[PET-OMat-S (machine-learned potential)] hexagonal trisodium bismuthide (space group P6₃/mmc, no. 194): lowest optical phonon at the zone centre (negative if imaginary) = 30.34 cm⁻¹
[GGA-PBE] Al6P5As (space group P3m1), on the lattice of Ga6P5As: mean distance to the nearest neighbour = 2.394 Å, mean distance from the Al site to its 4 nearest neighbours = 2.401 Å
[GGA-PBE] IrMoO₅ (space group Amm2, no. 38): longest distance from O to its first shell of neighbours = 2.075 Å
[LDA] Ge5SiN8 (space group Pm): electron effective mass = 0.32 electron masses
[GGA-PBEsol] Sc2MnSe4 (space group Fd-3m) (remark: doubtful: the gap is so narrow that the bands may be crossed or inverted): theoretical band gap = 0.13 eV
[RPBE] PbNb2O6 (space group R3), +1.5% biaxial strain in the (0001) plane (remark: doubtful): electron effective mass = 4.25 electron masses
[GGA-PBEsol] TiMoN (space group Imma, no. 74): lattice constant a = 4.140 Å, lattice constant b = 4.253 Å, lattice constant c = 8.028 Å, density = 7.417 g/cm³, mean distance to the nearest neighbour = 2.021 Å
[GGA-PBEsol] InAl₃C₃ (space group P6̄m2, no. 187), uniaxial strain ∥ [11̄00]: -0.75%: lattice constant a = 3.388 Å, lattice constant c = 9.439 Å, density = 4.077 g/cm³, mean distance to the nearest neighbour = 2.016 Å, shortest distance from Al to its first shell of neighbours = 1.961 Å, longest distance from Al to its first shell of neighbours = 2.130 Å
[PBE0@PBE] InAlO₃ (space group R3c, no. 161), +4.5% (0001) biaxial strain, out-of-plane dimension fixed: theoretical smallest direct gap = 3.888 eV
[GGA-PBE] MoSiC₂ (space group P3m1, no. 156), P3m1 ordering, 25% unlike pairs: volume = 11.6 Å³ per atom
[vdW-DF-cx] BiSbTe₃, sheet: theoretical smallest direct gap = 1.083 eV
[MACE-MPA-0 (machine-learned potential)] delta-H₃AlO₃, -2% equibiaxial strain in (001): volume = 6.7 Å³ per atom; vs measured: unstrained H3AlO3 (P21/c): volume 7.39 Å³/atom (diffraction)
[CHGNet 0.3.0 (machine-learned potential)] CoCu (space group P6̄m2, no. 187), -1.6% equibiaxial strain in (101̄0): energy relative to the unstrained cell = 3.771 meV/atom, mean in-plane stress, positive in tension = -3.372 GPa
[r²SCAN] GeSiO₄ (space group Fmmm, no. 69), under 4 GPa pressure: lattice constant a = 5.364 Å, lattice constant b = 12.64 Å, lattice constant c = 13.22 Å, density = 2.440 g/cm³, mean distance to the nearest neighbour = 1.628 Å, shortest distance from O to its first shell of neighbours = 1.597 Å
[PET-OMat-S (machine-learned potential)] Ru₃Co (space group Imm2, no. 44): volume = 13.0 Å³ per atom
[LDA] 4H diamond (C) (space group P63/mmc), -0.8% uniaxial strain along [0001]: mean electronic relative permittivity = 5.756, long-wavelength refractive index (mean over directions) = 2.399, birefringence (extraordinary less ordinary index) = 0.026; vs measured: unstrained C (diamond, Fd-3m): electronic permittivity 5.5, refractive index 2.419 (visible); unstrained C (graphite, P63/mmc): size of the birefringence 0.5 (single crystal)